Calculated properties

Compound	Space group	Theory	Remark	Result	expt.
Cs2NaTiF6	Fm-3m, No. 225	r2SCAN	-	largest atomic moment 0.70 μB; magnetisation 0.07 T; lead of parallel spins over the best other order 0.0 meV per magnetic atom	-
U2PN	P63/mmc, No. 194	r²SCAN+rVV10	-	largest atomic moment 1.84 μB; magnetisation 0.00 T; size of the spin polarisation at Fermi level 0.0 %; lead of parallel spins over the best other order -44 meV per magnetic atom	-
Ba2FeTcO6	P63mc, No. 186	r2SCAN	-	largest atomic moment 3.68 μB; magnetisation 0.26 T; size of the spin polarisation at Fermi level 100 %; lead of parallel spins over the best other order 43 meV per magnetic atom	-
MnInGaO4	R3m, No. 160	r²SCAN+U+rVV10	-	largest atomic moment 4.00 μB; magnetisation 0.00 T; lead of parallel spins over the best other order -98 meV per magnetic atom	-
MgMn2Ru	F-43m	r2SCAN	-	largest atomic moment 3.88 μB; magnetisation 0.00 T; size of the spin polarisation at Fermi level 0.0 %; lead of parallel spins over the best other order -329 meV per magnetic atom	-
MnFeIn2O6	Pc	r2SCAN	-	largest atomic moment 3.80 μB; magnetisation 0.00 T; lead of parallel spins over the best other order -86 meV per magnetic atom	-
Rb2CoMnO4	I-4, No. 82	r2SCAN	-	largest atomic moment 2.86 μB; magnetisation 0.00 T; size of the spin polarisation at Fermi level 100 %; lead of parallel spins over the best other order -297 meV per magnetic atom	-
RbF2	Pa-3, No. 205	r2SCAN	the magnetic order is undecided	largest atomic moment 0.48 μB; magnetisation 0.17 T; lead of parallel spins over the best other order 0.0 meV per magnetic atom	-
Cu4Mn5F18	P1, No. 1	r2SCAN	-	largest atomic moment 4.10 μB; magnetisation 0.75 T; lead of parallel spins over the best other order -42 meV per magnetic atom	-
Cr2F5	C2/c	r²SCAN+rVV10	-	largest atomic moment 3.02 μB; magnetisation 0.00 T; lead of parallel spins over the best other order -9 meV per magnetic atom	ordered moment 2.66 μB (for Cr, 2 K, neutron powder diffraction)
ScMnBi2	Pnnm	r2SCAN	-	largest atomic moment 4.24 μB; magnetisation 0.45 T; size of the spin polarisation at Fermi level 67 %; lead of parallel spins over the best other order 108 meV per magnetic atom	-
KUO3	Pm-3m	PBE	-	largest atomic moment 0.89 μB; magnetisation 0.00 T; lead of parallel spins over the best other order -7 meV per magnetic atom	ordered moment 0.2 μB (for U, low-temperature neutron powder diffraction)
BeMnSiO4	I-4, No. 82	r²SCAN+U	-	largest atomic moment 4.16 μB; magnetisation 0.00 T; lead of parallel spins over the best other order -7 meV per magnetic atom	-
V3O5(OH)	Cm, No. 8	HSE06	-	largest atomic moment 1.56 μB; magnetisation 0.51 T; lead of parallel spins over the best other order 7 meV per magnetic atom	-
Rb2LiWBr6	P-6m2, No. 187	r2SCAN	-	largest atomic moment 1.30 μB; magnetisation 0.00 T; lead of parallel spins over the best other order -177 meV per magnetic atom	-
CsNiI3	P63/mmc, No. 194	r²SCAN+rVV10	-	largest atomic moment 1.36 μB; magnetisation 0.00 T; lead of parallel spins over the best other order -137 meV per magnetic atom	-
CaEu3Ni4	P3m1, No. 156	r2SCAN	the magnetic order is undecided	largest atomic moment 6.88 μB; magnetisation 1.24 T; size of the spin polarisation at Fermi level 38 %	-
UMnC2	Pnma, No. 62	r²SCAN+rVV10	-	largest atomic moment 2.22 μB; magnetisation 0.00 T; size of the spin polarisation at Fermi level 0.0 %; lead of parallel spins over the best other order -15 meV per magnetic atom	-
Cs2VMnH6	Fm-3m, No. 225	r2SCAN	-	largest atomic moment 4.03 μB; magnetisation 0.64 T; lead of parallel spins over the best other order 20 meV per magnetic atom	-
LiCoO2	Cccm	r²SCAN+U	-	largest atomic moment 2.04 μB; magnetisation 0.00 T; size of the spin polarisation at Fermi level 0.0 %; lead of parallel spins over the best other order -3 meV per magnetic atom	-
BaHgCrF4	I-4m2, No. 119	r²SCAN+U	-	largest atomic moment 2.81 μB; magnetisation 0.00 T	-
V4O4Cl	Pmmn, No. 59	r²SCAN+rVV10	-	largest atomic moment 1.95 μB; magnetisation 0.00 T; size of the spin polarisation at Fermi level 0.0 %; lead of parallel spins over the best other order -311 meV per magnetic atom	-
CoTiF6	R-3, No. 148	r2SCAN	-	largest atomic moment 2.62 μB; magnetisation 0.00 T; lead of parallel spins over the best other order -3 meV per magnetic atom	-
Sr2CoO2Cl2	I4/mmm, No. 139	r²SCAN+rVV10	-	largest atomic moment 2.39 μB; magnetisation 0.00 T; lead of parallel spins over the best other order -113 meV per magnetic atom	-
lacunar spinel AlMo4S8	F-43m, No. 216	PBE	-	largest atomic moment 0.16 μB; magnetisation 0.05 T; size of the spin polarisation at Fermi level 75 %; lead of parallel spins over the best other order 6 meV per magnetic atom	-
Li3Ag3Mn2Cl10	C2/m	r²SCAN+U+rVV10	the magnetic order is undecided	largest atomic moment 4.50 μB; magnetisation 0.00 T; lead of parallel spins over the best other order 0.0 meV per magnetic atom	-
Ba2FeTaO6	Fm-3m, No. 225	r2SCAN	-	largest atomic moment 3.96 μB; magnetisation 0.00 T; lead of parallel spins over the best other order -29 meV per magnetic atom	-
VOs	Pm-3m, No. 221	PBE	-	largest atomic moment 0.10 μB; magnetisation 0.04 T; size of the spin polarisation at Fermi level 7 %; lead of parallel spins over the best other order 0.0 meV per magnetic atom	-
K2TaBr6	I4/mmm	r²SCAN+rVV10	-	largest atomic moment 0.59 μB; magnetisation 0.00 T; lead of parallel spins over the best other order -8.5 meV per magnetic atom	-
CrMoBr6	Fdd2, No. 43	r²SCAN+rVV10	-	largest atomic moment 2.74 μB; magnetisation 0.00 T; lead of parallel spins over the best other order -101 meV per magnetic atom	-
BaFe2S3	Amm2	r2SCAN	-	largest atomic moment 3.10 μB; magnetisation 0.00 T; lead of parallel spins over the best other order -192 meV per magnetic atom	BaFe2S3 (orthorhombic Cmcm spin ladder): ordered moment 1.29 μB (for Fe, neutron diffraction)
MnIr2Ga4	R-3m	r2SCAN	-	largest atomic moment 3.63 μB; magnetisation 0.38 T; size of the spin polarisation at Fermi level 28 %; lead of parallel spins over the best other order 7 meV per magnetic atom	-